Simulation summary

| compound | symmetry | system | theory | remark | result | lab value |
|---|---|---|---|---|---|---|
| SiC | Imm2 | -0.8% biaxial strain in the (100) plane | PBEsol | - | strain energy 2.422 meV atom⁻¹; average in-plane stress (tensile positive) -4.453 GPa | - |
| BaCaCdSe3 | Cmcm | - | TASK | - | effective mass of electrons 0.35 mₑ | - |
| Pt$_{2}$Ta | I4/mmm, #139 | - | PET-MAD-S 1.6 (machine-learned potential) | - | lowest zone-centre optic mode frequency (negative when imaginary) 113.0 cm-1 | - |
| GaInPdRu | Pmmm, #47 | - | PET-OMAD-S (machine-learned potential) | - | atomic volume 15.2 Å³/atom | - |
| Sc2SeS | P63/mmc | - | r2SCAN | - | 300 K lattice-scattering resistivity in the basal plane 33.76 uOhm cm; c-axis electron-phonon resistivity at 300 K 97.03 uOhm cm; electron-phonon coupling constant λ 0.215; electronic mean free path at T = 300 K 7.732 nm | - |
| monoclinic tungsten trioxide | P2$_{1}$/c, #14 | [100] axis strained uniaxially by -1% | r2SCAN | doubtful: the cell's symmetry or starting geometry may have kept it from a lower structure | strain energy -0.313 meV atom⁻¹ | - |
| AlNi | R-3m | - | CHGNet 0.3.0 (machine-learned potential) | without LO-TO splitting | maximum zone-center phonon frequency (no LO-TO splitting) 396 cm-1 | - |
| Al3VO4Cl4 | Fmm2 | - | BEEF-vdW | doubtful | effective mass of electrons 8.38 mₑ | - |
| Cd$_{2}$SrCs$_{2}$S$_{4}$ | C2/m, #12 | fixed Cs$_{2}$SrZn$_{2}$S$_{4}$ cell | r2SCAN | - | lowest zone-centre optic mode frequency (negative when imaginary) 50.25 cm-1; direction-averaged optical dielectric constant 4.344; direction-averaged n(0) 2.084 | - |
| ordered PbSi$_{0.25}$Ge$_{0.75}$ | P3m1, #156 | fixed Sn$_{4}$SiGe$_{3}$ cell | PBEsol | - | density of electronic states g(E) within roughly 0.2 eV on either side of the Fermi level 0.146 states/eV per atom | - |
| Ga$_{2}$TiZn | P4/mmm, #123 | - | HSE03 | - | calculated band gap 0.00 eV | - |
| HgO | P63mc | - | mTASK | - | calculated band gap 0.00 eV | HgO (Pnma): band gap = 1.9 eV (powder) |